First-principles data

Task: estimate the PET-OMAD-S (machine-learned potential) result for CrB-type YGe (Cmcm, No. 63) (-0.8% biaxial strain in the (001) plane).
Answer: strain energy 1.378 meV per atom and half-trace of the in-plane stress tensor (compression negative) -1.268 GPa

Q: What does MACE-MPA-0 (machine-learned potential) give for the potassium lithium strontium phosphide K₂Li₂SrP₂ (R3̄m, No. 166)?
A: The elastic constant C44 is 3.76 GPa and the ν (Hill average) is 0.267.

Q: What does r2SCAN give for the V-Rh-Au compound V₄RhAu₃ (I4/mmm, No. 139)?
A: The enthalpy of formation is -0.08 eV per atom.

Q: What does PET-OMat-S+D3(BJ) (machine-learned potential) give for Mg2Zn2Se3S (Pc)?
A: The enthalpy of formation is -0.99 eV per atom.

Q: What does PET-OMAD-S (machine-learned potential) give for the sodium tin zirconium selenide Na₂SnZrSe₄ (P2/m, No. 10) (remark: without LO-TO splitting)?
A: The highest Γ-point phonon frequency is 219 1/cm.

Task: estimate the TM result for Na₂LiSbS₄ (P4̄2m, No. 111) (remark: doubtful).
Answer: orientationally averaged effective hole mass (harmonic average) 3.753 m₀

In the lab, unstrained AuAl2 (Fm-3m) shows a volume of 18.00 Å³/atom (diffraction).
Q: What does r2SCAN-L give for purple plague (AuAl₂) (-0.5% biaxial strain in the (111) plane)?
A: The V/N is 18.1 Å³ per atom.

When LaNbO4 (C2/c) is measured, the volume is 13.95 Å³/atom (diffraction).
Q: What does PBEsol give for scheelite lanthanum orthoniobate?
A: The V/N is 13.8 Å³ per atom.

Q: What does r2SCAN give for Cd₄Al₃GaAs₄O₄ (P1, No. 1)?
A: The average electron effective mass is 0.12 m₀.

Task: estimate the optB88-vdW result for the Zr-Ta-Al compound ZrTaAl₄ (F4̄3m, No. 216) (remark: doubtful: it includes the strain energy of another functional's geometry).
Answer: enthalpy of formation -0.34 eV per atom

Q: What does AM05 give for ZnPt2In (Pmm2) (remark: without LO-TO splitting)?
A: The highest Γ-point phonon frequency is 201 1/cm.

Task: estimate the WC result for β-molybdenum digermanide (I4/mmm, No. 139) (+0.8% uniaxial strain along [001]).
Answer: near-Fermi-level density of states (DOS, window half-width ≈ 0.2 eV) 0.255 states/eV per atom and mean magnitude of the group velocity on the Fermi surface 3.872 10⁵ m/s

Q: What does PET-OMAD-S (machine-learned potential) give for the scandium indium selenide ScInSe₂ (R3̄m, No. 166) (remark: without LO-TO splitting)?
A: The highest Γ-point phonon frequency is 274 1/cm.

Q: What does r2SCAN give for Na2MgSiSe4 (I-42m) (on the lattice of Na2CdSiSe4)?
A: The average nearest-neighbour interatomic distance is 2.554 Å and the average of the 4 shortest interatomic distances from the Mg site is 2.643 Å.

Task: estimate the LDA result for the lead mercury selenide PbHgSe₂ (R3m, No. 160).
Answer: bulk modulus K 27 GPa

Task: estimate the LDA result for cesium hexabromozirconate (P3̄m1, No. 164) (remark: doubtful).
Answer: average electron effective mass 1.53 m₀

Task: estimate the HSE06 result for ordered Sn₀.₂₅Si₀.₇₅ (Pmmn, No. 59) (on the lattice of GeSi3).
Answer: computed E_gap 0.61 eV

Q: What does r2SCAN give for the yttrium lutetium vanadium oxide YLuV₂O₈ (I4̄m2, No. 119) (remark: without LO-TO splitting)?
A: The highest Γ-point phonon frequency is 921 1/cm.

Q: What does PBEsol give for Hg4STe3 (C2/m) (on the lattice of Sn4STe3)?
A: The near-Fermi-level density of states (DOS, window half-width ≈ 0.2 eV) is 0.536 states/eV per atom.

Q: What does PBEsol give for the Ti-Sn compound Ti₃Sn (Pm3̄m, No. 221) (-1.6% biaxial strain in the (001) plane)?
A: The lowest zone-center optical phonon frequency (negative if imaginary) is 148.6 1/cm.

Task: estimate the PBEsol result for MnNi3Ga2 (P-3m1).
Answer: near-Fermi-level density of states (DOS, window half-width ≈ 0.2 eV) 0.591 states/eV per atom, spin polarization ratio near the Fermi energy -26.20 % and highest spin moment of any atom 3.271 Bohr magnetons

In the lab, BaSi2 (Pnma) shows a band gap of 1.3 eV.
Q: What does PBEsol give for orthorhombic barium silicide (Pnma, No. 62)?
A: The computed E_gap is 0.63 eV.

Q: What does r2SCAN give for ordered Ga₀.₅In₀.₅F₂ (C2/c, No. 15)?
A: The lowest zone-center optical phonon frequency (negative if imaginary) is 14.52 1/cm.

Q: What does AM05 give for In₂GeSTe₂ (P3m1, No. 156)?
A: The V/N is 25.9 Å³ per atom.